DFT results

Q: What does r2SCAN meta-GGA give for Zr2Sb [P-62m]?
A: The volume per atom is 23 Å3/atom.

Task: estimate the r2SCAN meta-GGA result for the Dy-Au-Pb compound DyAuPb [F-43m, cubic].
Answer: volume per atom 26 Å3/atom
In experiments on DyAuPb (F-43m), the volume is 25.38 Å³/atom (diffraction).

Q: What does r2SCAN meta-GGA give for the niobium iron germanide NbFeGe2 [P4/nmm, tetragonal]?
A: The volume per atom is 15 Å3/atom.

Task: estimate the r2SCAN meta-GGA result for the hafnium zirconium silicide HfZrSi2 [Amm2, orthorhombic].
Answer: volume per atom 17 Å3/atom

Task: estimate the r2SCAN meta-GGA result for the Pt-Cu-Ga compound Pt2Cu3Ga [C2/c, monoclinic].
Answer: volume per atom 13 Å3/atom

Task: estimate the r2SCAN meta-GGA result for Ta3Co3N [Fd-3m].
Answer: volume per atom 13 Å3/atom

Q: What does r2SCAN+U+rVV10 give for MnIn2Br6Cl2 [C2/m]?
A: The volume per atom is 32 Å3/atom.

Q: What does r2SCAN+U give for CsV4Se8O24Cl [I4]?
A: The volume per atom is 16 Å3/atom.
Experiment gives it a volume of 15.24 Å³/atom (100 K, diffraction).

Q: What does r2SCAN meta-GGA give for the Sc-Ni-Ga compound ScNiGa5 [P4/mmm, tetragonal]?
A: The volume per atom is 16 Å3/atom.

Task: estimate the r2SCAN meta-GGA result for the hafnium osmium germanide HfOsGe [P-62m, hexagonal].
Answer: volume per atom 16 Å3/atom

Q: What does r2SCAN+U give for Fe3O2F4 [C2/m]?
A: The volume per atom is 11 Å3/atom.

Task: estimate the r2SCAN+U result for Mn3Cr2Sb(PO4)6 [P1].
Answer: volume per atom 12 Å3/atom

Task: estimate the r2SCAN meta-GGA result for the Y-Pd-Sn compound YPd12Sn3 [P4/mmm, tetragonal].
Answer: volume per atom 16 Å3/atom

Task: estimate the r2SCAN meta-GGA result for the scandium rhodium palladium boride ScRh2PdB [P4/mmm, tetragonal].
Answer: volume per atom 14 Å3/atom

Q: What does r2SCAN+rVV10 give for C17H19ClN2S [Pc, monoclinic]?
A: The volume per atom is 10 Å3/atom.

Task: estimate the r2SCAN meta-GGA result for the Ba-Mg compound BaMg13 [Fm-3c, cubic].
Answer: volume per atom 26 Å3/atom

Task: estimate the r2SCAN meta-GGA result for V2FeRuSb2 [Pm].
Answer: volume per atom 17 Å3/atom

Q: What does r2SCAN meta-GGA give for the rubidium sodium magnesium fluoride Rb3Na2MgF9 [P-3m1, trigonal]?
A: The volume per atom is 16 Å3/atom.

Task: estimate the r2SCAN+rVV10 result for the rubidium mercury chloride Rb3HgCl5 [I4/mcm, tetragonal].
Answer: volume per atom 31 Å3/atom

Task: estimate the r2SCAN meta-GGA result for the Ba-Sr-Ga compound Ba3SrGa [P42/mnm, tetragonal].
Answer: volume per atom 51 Å3/atom

Task: estimate the r2SCAN+rVV10 result for Mn2CrTe6 [P-31m].
Answer: volume per atom 26 Å3/atom

Task: estimate the r2SCAN meta-GGA result for Y5CoAg4 [P4/mmm].
Answer: volume per atom 23 Å3/atom

Task: estimate the r2SCAN meta-GGA result for the Y-Mn-Al compound YMn2Al10 [Cmcm, orthorhombic].
Answer: volume per atom 16 Å3/atom

Task: estimate the r2SCAN+rVV10 result for Dy(OH)2Cl [P21/m, monoclinic].
Answer: volume per atom 12 Å3/atom
In experiments on it, the volume is 11.88 Å³/atom (140 K, diffraction).

Q: What does r2SCAN meta-GGA give for Na6HF5 [C2/m, monoclinic]?
A: The volume per atom is 12 Å3/atom.

Task: estimate the r2SCAN meta-GGA result for IrAsSe [Pca21, orthorhombic].
Answer: volume per atom 18 Å3/atom

Task: estimate the r2SCAN+U result for Cu3B7O13Cl [F-43c, cubic].
Answer: volume per atom 9 Å3/atom

Task: estimate the r2SCAN meta-GGA result for the yttrium palladium gallium silicide Y3PdGa3Si2 [P-62m, hexagonal].
Answer: volume per atom 19 Å3/atom

Task: estimate the r2SCAN meta-GGA result for Ca2Y [P-3m1].
Answer: volume per atom 39 Å3/atom

Task: estimate the r2SCAN meta-GGA result for Ca3Cu4Ge4 [Immm].
Answer: volume per atom 19 Å3/atom

Q: What does r2SCAN meta-GGA give for the Ti-Mo-Sn compound Ti3MoSn2 [Cmmm, orthorhombic]?
A: The volume per atom is 18 Å3/atom.

Task: estimate the r2SCAN meta-GGA result for the sodium strontium cadmium fluoride NaSrCd2F8 [Pmmm, orthorhombic].
Answer: volume per atom 14 Å3/atom